Calculated properties

## Hg₂Mo₂O₇ (111̄) surface (No. 2)
r2SCAN+rVV10 results
χ (semilocal DFT): 5.00 eV
ionization potential (semilocal DFT): 7.23 eV

## RuIr₂O₆ (No. 136)
r2SCAN results
density ρ: 10.16 g/cm^3
formation energy with respect to competing phases: -2 meV/atom
E_coh: 5.22 eV per atom
electronic DOS g(EF): 0.36 per eV per atom

## Bi₄Cu₈O₄S₇ (No. 119)
r2SCAN+rVV10 results
E_form: -0.6 eV per atom

## WZ AlAs
r2SCAN results
volume per atom: 23 Å³ per atom
measured: AlAs (F-43m): volume = 22.67 Å³/atom (diffraction)

## InTa4Se8 (R3m), (11-20) surface
r2SCAN results
γ_surf: 0.8 J m⁻²

## Cu₂HgGeTeSe₃ (No. 8)
r2SCAN+rVV10 results
density ρ: 6.58 g/cm^3
formation energy with respect to competing phases: 25 meV/atom
E_coh: 3.20 eV per atom

## Cs₃K₂Sr₂Ta₂O₈F₃ (No. 14)
PBE0 results
theoretical band gap: 6.0 eV

## HfSn2O4 (P42/mbc), ion: Cu, by: interstitial, directions: 1
a search for hops corrected in HSE06 (with a learned potential, which alone relaxed some or all structures) results
lowest barrier to long-range interstitial Cu migration with the HSE06 hybrid functional: 0.57 eV